Within GGA-PBEsol, α-quartz silica (P3_221, #154) (remark: without LO-TO splitting) is found to have a highest zone-center phonon of 1140 cm-1. In the lab, it shows a highest zone-centre phonon of 1157 cm⁻¹ (1.5 K, infrared reflectivity fit).
Within GGA-PBEsol, rutile TiO2 (P42/mnm) (+0.75% biaxial strain in the (001) plane) (remark: without LO-TO splitting) is found to have a highest zone-center phonon of 782 cm-1. Measurements on unstrained TiO2 (rutile, P42/mnm) find a highest zone-centre phonon of 826 cm⁻¹ (Raman-active B2g mode).